Calculated properties

Q: What does DFT-r2SCAN give for VTi5C6 in C2/m?
A: The volume per atom is 9.9 Å³ per atom.

Experimentally, CdCuF4 (I4/mcm) has a volume of 12.21 Å³/atom (293 K, diffraction).
Q: What does r2SCAN+U give for CdCuF4 in I4/mcm?
A: The volume per atom is 12.2 Å³ per atom.